DFT results

Calculations on Li3Ni2MnO6 [C2/m] with r2SCAN meta-GGA yield a mean atomic volume of 8.5 Å³/atom.
Calculations on NdMn6Sn6 [Immm] with r2SCAN meta-GGA yield a mean atomic volume of 20.2 Å³/atom.
With r2SCAN meta-GGA, we obtain for Gd3Mg4Ag8 [Fm-3m] a mean atomic volume of 20.9 Å³/atom.
With r2SCAN meta-GGA, we obtain for Na2LiGaAs2 [Cmce] a mean atomic volume of 20.5 Å³/atom. Experimentally, Na2LiGaAs2 (Cmce) has a volume of 20.82 Å³/atom (diffraction).
With r2SCAN+rVV10, we obtain for BaCdAl [Pnma] a mean atomic volume of 28.8 Å³/atom.
Calculations on K2CuIO6 [R3] with r2SCAN meta-GGA yield a mean atomic volume of 14.5 Å³/atom.
With r2SCAN meta-GGA, we obtain for Si5As2P2H8 [C2] a mean atomic volume of 16.6 Å³/atom.
With r2SCAN+U, we obtain for rock-salt MgO a mean atomic volume of 9.3 Å³/atom. Experimentally, it has a volume of 9.35 Å³/atom (300 K, diffraction).
With r2SCAN+rVV10, we obtain for KBaBiCl6 [P-31c] a mean atomic volume of 33.1 Å³/atom.
With HSEsol, we obtain for MgAl2Se4 spinel a mean atomic volume of 21.7 Å³/atom.
Calculations on MnCo3B [Pm-3m] with r2SCAN meta-GGA yield a mean atomic volume of 10.8 Å³/atom.
Calculations on NaCrPO4 [I-4] with r2SCAN+U+rVV10 yield a mean atomic volume of 13.3 Å³/atom.